DFT results

| Formula | Symmetry | System | Theory | Remark | Calculated lowest direct bandgap [eV] | measured |
|---|---|---|---|---|---|---|
| SiGe | Pm, #6 | -2% uniaxial strain along [001] | HSEsol | - | 0.861 | - |
| Si3Ge3N8 | Pm, #6 | -1.2% biaxial strain in the (001) plane | PBEsol+D3(BJ) | - | 3.266 | - |
| InGa3P4 | R3m, #160 | - | RPBE | - | 0.992 | - |
| Al4NP2Sb | P-4m2, #115 | - | PW91 | doubtful: the gap is so narrow that the bands may be crossed or inverted | 0.139 | - |
| BiSbTe3 | Pmc21, #26 | - | HSE06@PBE | - | 0.970 | - |
| NaLiTaNbO6 | R3, #146 | +3.6% uniaxial strain along [0001] | HSE06@PBE | - | 6.246 | - |
| WO3 | Pm-3m, #221 | -1% uniaxial strain along [001] | HSE06@PBE | - | 3.209 | unstrained WO3 (P21/c): smallest direct gap 3.5 eV (direct optical gap, photoelectrochemical) |
| RbAu | Pm-3m, #221 | on the lattice of CsAu | r²SCAN | - | 2.299 | - |
| hexagonal GaP | - | - | r2SCAN+D3(BJ)-ATM | - | 1.771 | GaP (P63mc): band gap 2.19 eV (nanostructure, film, 10 K, photoluminescence excitation) |
| KAlF4 | I-4m2, #119 | on the lattice of KGaF4 | B3LYP | - | 9.008 | - |
| GeSc2Te4 | - | nanosheet | HSE06 | - | 1.762 | - |
| SnO2 | P42/nmc, #137 | on the lattice of ZrO2 | HSE06 | - | 2.375 | unstrained SnO2 (P42/mnm): band gap 3.6 eV (300 K, optical) |
| Cd4S3Se | P-43m, #215 | - | HSE06@PBE | - | 1.689 | - |
| InAlN2 | P3m1 | - | PBEsol | - | 0.933 | Al0.5In0.5N (alloy, wurtzite, P63mc): optical gap 2.56 eV (film, sputtered on sapphire, degenerate n-type 10^20-10^21 cm-3, Burstein-Moss shifted) |
| BeCl2 | Ibam, #72 | on the lattice of BeBr2 | LDA | - | 6.315 | - |
| wurtzite GaN | P63mc | at 5 GPa | GW (G0W0 from PBE) | - | 3.065 | GaN (P63mc) at ambient pressure: band gap 3.5 eV (bulk) |
| TiSnSe4 | P3m1, #156 | - | r2SCAN+rVV10 | - | 0.428 | - |
| PbSnS2 | P3m1 | - | HSE06@PBE | - | 1.355 | - |
| MgZn4S5 | R3m, #160 | +1.5% biaxial strain in the (0001) plane | PBE+D4 | - | 1.996 | - |
| rock-salt BaS | Fm-3m | at 1 GPa | PBE | - | 2.465 | BaS (NaCl structure, Fm-3m) at ambient pressure: smallest direct gap 3.94 eV (2 K, at X) |
| 1T-HfS2 | P-3m1, #164 | -1% uniaxial strain along [1-100] | HSE06@PBE | - | 2.773 | - |
| CrGeO3 | R-3, #148 | - | LDA | doubtful: the gap is so narrow that the bands may be crossed or inverted | 0.136 | - |
| K2TaNbO6 | R3m, #160 | +2.25% biaxial strain in the (0001) plane, other dimensions held | PBE0@PBE | - | 5.059 | - |
| InGa3Se2S2 | P3m1, #156 | +3.6% biaxial strain in the (10-10) plane | r2SCAN+rVV10 | - | 1.111 | - |